Computed values

Task: estimate the HSE03 result for monoclinic Zn5MgS2Se4 (Cm) (-1.5% uniaxial strain along [001]).
Answer: calculated band gap 2.59 eV

Task: estimate the MACE-MPA-0 (machine-learned potential) result for monoclinic ordered Sc2P0.5As0.5Bi (P2/m) (at 1.5 GPa) (remark: without LO-TO splitting).
Answer: highest optical phonon frequency at Γ 316 cm⁻¹

Task: estimate the hybrid DFT (HSE06) result for Fe4Co2Al3Si3 (Imm2).
Answer: density of electronic states g(E) within roughly 0.4 eV on either side of the Fermi level 0.112 states/eV per atom, Hill-averaged shear modulus GH 169.5 GPa, Hill-averaged Young's modulus 414.6 GPa, highest phonon frequency at q = 0 for the cell used in the calculation 442.1 cm⁻¹, enthalpy of mixing ΔH_mix from the Fm-3m end members Co2AlSi and Fe2AlSi -44.47 meV atom⁻¹ and isotropic Poisson ratio (VRH) 0.223

Q: What does DFT-PBEsol give for monoclinic Al3Zr6CN2 (C2/m)?
A: The θD^el is 498.4 K.

Task: estimate the DD-RSH-CAM result for BeO (F-43m) (-1% biaxial strain in the (110) plane).
Answer: calculated band gap 10.89 eV
As measured, unstrained BeO (wurtzite, P63mc) has a band gap of 10.6 eV.

Task: estimate the rMS-RPBEl result for monoclinic Ni2FeTe4 (C2/m) (+3% biaxial strain in the (001) plane, other dimensions held).
Answer: net magnetic moment μ 0.30 Bohr magnetons per atom

Q: What does SevenNet-l3i5 (machine-learned potential) give for rhombohedral TaBi2NaO6 (R3) (remark: without LO-TO splitting)?
A: The highest optical phonon frequency at Γ is 697 cm⁻¹.

Task: estimate the DFT (r2SCAN) result for trigonal Hg5MgSe4Te2 (P3m1) (-1% biaxial strain in the (0001) plane).
Answer: strain component in the direction normal to (0001) 0.857 %

Task: estimate the DFT-PBEsol result for rhombohedral IrBaF6 (R-3m).
Answer: bulk modulus K 55 GPa

Task: estimate the DFT (r2SCAN) result for Cs3TaS2Po2 (Fmm2).
Answer: conduction-band effective mass 1.00 m0

Q: What does DFT-PBEsol give for cubic SrNaP (F-43m)?
A: The bulk modulus K is 35 GPa.

Task: estimate the DFT (r2SCAN) result for tetragonal BiGa2Rh4Ta4Sb (I-4) (remark: without LO-TO splitting).
Answer: highest optical phonon frequency at Γ 240 cm⁻¹

Q: What does DFT (r2SCAN) give for tetragonal ZnCaSi (P4/nmm) (remark: doubtful)?
A: The c-axis resistivity due to electron-phonon scattering at 300 K is 515.2 μΩ·cm.

Task: estimate the DFT-PBEsol result for tetragonal CuNi2Hf (I-4m2).
Answer: density of electronic states g(E) within roughly 0.2 eV on either side of the Fermi level 0.281 states/eV per atom, Fermi velocity averaged over the Fermi surface 5.672 10⁵ m/s, Hill-averaged shear modulus GH 75.76 GPa, Hill-averaged Young's modulus 200.0 GPa, elastic stiffness c11 253.9 GPa and elastic stiffness c12 176.8 GPa

Q: What does hybrid DFT (HSE06) give for orthorhombic NiSc2InMg (Cmcm)?
A: The mean atomic volume is 19.8 Å³ per atom.

Task: estimate the HISS result for monoclinic Bi3K3Te2SSe3 (Cm).
Answer: calculated band gap 1.90 eV

Q: What does DFT-PBEsol give for monoclinic Sn3InBa2 (Cm)?
A: The isotropic aggregate VP is 2.947 km/s, the shear sound speed (polycrystalline) is 1.551 km/s and the θD^el is 162.6 K.

Q: What does DFT (r2SCAN) give for rhombohedral GePb5C2 (R3m)?
A: The heat of formation is 0.75 eV/atom.

Task: estimate the hybrid DFT (HSE06) result for tetragonal CuCaSi3 (I4mm).
Answer: softest optical mode frequency at q = 0 (negative if unstable) 126.6 cm⁻¹

Task: estimate the SCAN result for YScAg2 (Fm-3m).
Answer: mean atomic volume 21.5 Å³ per atom

Q: What does DFT (r2SCAN) give for monoclinic WF5 (C2/c) (-1.2% biaxial strain in the (001) plane)?
A: The density of electronic states g(E) within roughly 0.4 eV on either side of the Fermi level is 0.550 states/eV per atom.

Task: estimate the hybrid DFT (HSE06) result for orthorhombic ordered Ta0.5Nb1.5Au3 (Amm2).
Answer: mean atomic volume 17.3 Å³ per atom

Q: What does SevenNet-l3i5 (machine-learned potential) give for tetragonal ordered Ge0.5Sn0.5Se (P4/mmm)?
A: The heat of formation is -0.30 eV/atom.

Task: estimate the PET-OMat-S (machine-learned potential) result for hexagonal SnCuZr (P-6m2).
Answer: bulk modulus K 106 GPa

Q: What does PET-MAD-S 1.6 (machine-learned potential) give for hexagonal AlNb4SiN2 (P-6m2)?
A: The softest optical mode frequency at q = 0 (negative if unstable) is 89.96 cm⁻¹.

Q: What does DFT-PBEsol give for tetragonal ordered In0.5Ga0.5BN2 (I-42m)?
A: The conduction-band effective mass is 0.28 m0.

Task: estimate the DFT-PBEsol result for Ti2V2CN3 (Cmmm).
Answer: room-temperature resistivity 33.5 μΩ·cm

Q: What does DFT-PBEsol give for tetragonal VLiRbKTe4 (I-4)?
A: The calculated minimum direct band gap is 0.616 eV.

Task: estimate the DFT-PBEsol result for tetragonal ZnCuZrSc (P4mm).
Answer: softest optical mode frequency at q = 0 (negative if unstable) 120.6 cm⁻¹

Task: estimate the PET-OMat-S (machine-learned potential) result for hexagonal Al3ZnHf3Si2 (P-62m).
Answer: Hill-averaged shear modulus GH 57.21 GPa, Hill-averaged Young's modulus 149.1 GPa, elastic stiffness c11 193.1 GPa, elastic stiffness c12 101.2 GPa, elastic stiffness c13 87.19 GPa and elastic stiffness c33 196.8 GPa

Q: What does DFT (r2SCAN) give for rhombohedral ordered Hg0.25Zn0.75S0.75Te0.25 (R3m) (remark: without LO-TO splitting)?
A: The highest optical phonon frequency at Γ is 326 cm⁻¹.

Task: estimate the r2SCAN+rVV10 result for hexagonal ZrSi2 (P6/mmm).
Answer: calculated band gap 0.00 eV
When ZrSi2 (Cmcm) is measured, the band gap is 0 eV (metallic, no gap).